1. gamma-CuTi-type TiAg: r²SCAN+rVV10 atomisation energy per atom 4.10 eV/atom
2. perovskite KCuF3 (I4/mcm): r²SCAN-L formation energy from the elements -2.27 eV/atom
3. Ba₃GeS₅ (#62): r²SCAN+D4 formation energy from the elements -1.89 eV/atom
4. Zr2InC MAX phase (P63/mmc): rVV10 lattice parameter a 3.386 Å, lattice parameter c 15.153 Å; vs measured: a = 3.34, c = 14.91 Å (MAX phase)
5. vacancy-ordered double perovskite cesium hexabromotellurate: r²SCANh formation energy from the elements -1.25 eV/atom
6. NiCO₃ (nickel(II) carbonate) (#167): DFT (r2SCAN) lattice parameter c 14.653 Å; vs measured: a = 4.598, c = 14.723 Å (calcite type, 299 K, X-ray diffraction)
7. La₂Zr₂O₇ (lanthanum zirconate) (#227): r²SCAN+rVV10 G_iso 90.4 GPa, Young's modulus (isotropic average) 231 GPa, orientation-averaged Poisson's ratio 0.278, second-order elastic constant C11 286 GPa, second-order elastic constant C12 118 GPa, second-order elastic constant C13 118 GPa; vs measured: shear modulus 94.2 GPa (pyrochlore, ceramic, 298 K, fully dense value, ultrasonic pulse-echo), Young's modulus 238.8 GPa (pyrochlore, ceramic, 298 K, fully dense value, ultrasonic pulse-echo), Poisson's ratio 0.28
8. DyFeO₃ orthoferrite: r²SCAN+U, with HSE06's ε∞ static relative permittivity 23.5; vs measured: static permittivity 24.2 (along b, 2 K, LCR meter at 27 kHz)
9. rhombohedral antimony tritelluride: r²SCAN+D4, Reuss's bound, as under hydrostatic pressure compression modulus 25 GPa; vs measured: bulk modulus 40 GPa (equation of state with B' = 4.0)
10. zinc-blende AlAs (F-43m): vdW-DF2 TO phonon frequency at Γ 329 1/cm; vs measured: zone-centre TO phonon 362 cm⁻¹ (300 K)
11. FeAl₂O₄ (iron(II) aluminate) (#227): DFT (r2SCAN) formation energy from the elements -2.74 eV/atom; vs measured: formation enthalpy -470 kcal/mol (298 K)
12. LuFeO₃ orthoferrite: HSE06+D3 cell volume per atom 10.7 Å3/atom; vs measured: volume 10.94 Å³/atom (diffraction)
13. nickelphosphide (trinickel phosphide): PBE0 cell volume per atom 10.5 Å3/atom; vs measured: volume 10.98 Å³/atom (diffraction)
14. CdI2-type germanium diiodide (#164): vdW-DF2 formation energy from the elements -0.41 eV/atom; vs measured: formation enthalpy -88.002 kJ/mol (298 K)
15. zinc-blende ZnS (F-43m): OFR2 longitudinal sound speed 5.41 km/s, shear wave velocity 2.84 km/s, Debye temperature TD 349 K; vs measured: longitudinal speed of sound 5.38 km/s (sphalerite, isotropic polycrystal average), transverse speed of sound 2.56 km/s (sphalerite), Debye temperature 315 K (zincblende)
16. chalcopyrite ZnGeP2 (I-42d): optB88-vdW formation energy from the elements -0.24 eV/atom; vs measured: formation enthalpy -96.7 kJ/mol
17. CaZnOS (calcium zinc oxysulfide) (#186), structure relaxed at the r²SCAN level: HISS calculated energy gap 4.65 eV; vs measured: band gap 4.27 eV (powder, diffuse reflectance)
18. CsInCl3 (I4/m): r²SCAN+rVV10 atomisation energy per atom 3.27 eV/atom
19. perovskite NaOsO₃: BEEF-vdW compression modulus 154 GPa; vs measured: bulk modulus 152 GPa (orthorhombic perovskite, synchrotron XRD compression to 41 GPa)
20. zinc-blende cuprous fluoride: r²SCAN-L formation energy from the elements -0.87 eV/atom
21. monoclinic gallium(II) telluride (#12): BLYP (remark: it relaxed far from the starting structure; without LO-TO splitting) highest-frequency Γ mode without LO–TO splitting 252 1/cm; vs measured: highest zone-centre phonon 283.8 cm⁻¹ (monoclinic, angle-resolved polarized Raman)
22. Ni3B (Pnma): LAK cell volume per atom 9.6 Å3/atom; vs measured: volume 9.48 Å³/atom (293 K, diffraction)
23. alpha-silver gallium oxide: r²SCAN0 calculated energy gap 3.14 eV; vs measured: band gap 2.5 eV (3-layer polytype, powder, diffuse reflectance)
24. NiCr2O4 (Fd-3m): hybrid DFT (HSE06) (remark: in its own antiferromagnetic order) magnetic moment 0.00 μB per atom; vs measured: saturation moment per atom 0.043 μB (spinel)